First-principles data

- antifluorite Mg2Sn, (111) facet, 15.7 Å thin film: DFT (LDA) (remark: doubtful: the gap is so narrow that the bands may be crossed or inverted) computed E_gap 0.1 eV; vs experimental value: bulk Mg2Sn (antifluorite, Fm-3m): band gap 0.21 eV (298 K)
- zirconium tantalum silicide ZrTaSi2 [R-3m], neutral H interstitial defect (H_i), vs. pure elements, 28 atoms/cell: PET-OMAD-S (machine-learned potential) formation energy E_f 0.3 eV
- ordered Hf0.5Ti0.5Se2 [C2/m], 2D slab, layer count 2: PBE+D3(BJ) cleavage energy 0.5 J/m²
- YSc2InN4 [I4/mmm]: PET-OMAD-S (machine-learned potential) atomic volume 12 Å³/atom
- barium strontium silicide Ba2SrSi6 [P-3m1]: PET-OMat-S (machine-learned potential) incompressibility 52 GPa
- indium phosphide InP, (110) facet, 16.6 Å thin film: DFT-PBE CBM depth below vacuum 4.1 eV; vs experimental value: electron affinity 4.4 eV ((110) face, derived from the photoelectric threshold)
- ordered Ga0.75Al0.25As [P3m1], (11-20) facet, 8.0 Å thin film: DFT-PBEsol CBM depth below vacuum 3.9 eV
- Li2TaNbO6 [R3], neutral Li-on-Ta antisite, 40-atom cell: DFT-r2SCAN computed maximum bandgap in the neighbourhood of the Fermi energy 2.004 eV, computed occupied-unoccupied gap 0.000 eV
- anhydrite (CaSO4) [Cmcm], (001) facet, 14.0 Å thin film: DFT-r2SCAN surface energy σ 0.4 J/m²
- tetradymite-type Bi2Se2Te: r2SCAN+D4 computed E_gap 1.0 eV; vs experimental value: Bi2Se2Te (alloy, R-3m): band gap 0.25 eV (ARPES at 10-80 K)
- lithium thallium germanide LiTlGe [P63mc], (10-10) facet, 7.8 Å thin film: DFT-PBE computed E_gap 0.0 eV
- ordered Ta0.5Nb0.5N [P-6m2]: DFT-PBE density of states within about 0.4 eV of the Fermi energy 0.096 states/eV per atom
- ordered W0.5Mo0.5O3 [P4cc]: DFT-PBE computed maximum bandgap in the neighbourhood of the Fermi energy 0.875 eV, computed occupied-unoccupied gap 0.875 eV
- Ge5SiC2 [P3m1], As substituting for Ge (next to 3 Ge and 1 Si), 1 in 20: DFT-PBEsol (remark: doubtful) substitution energy E_sub 0.4 eV
- Ni3In2Bi2 intermetallic [C2/m], (001) facet, 15.4 Å thin film: DFT-PBEsol mean nearest-neighbour distance 2.588 Å, extent of the slab's atomic coordinates along the surface normal 13.14 Å, minimum distance between any two atoms 2.563 Å
- WSSe [R3m], 2D slab, layer count 3: PBE+D3(BJ) cleavage energy 0.7 J/m²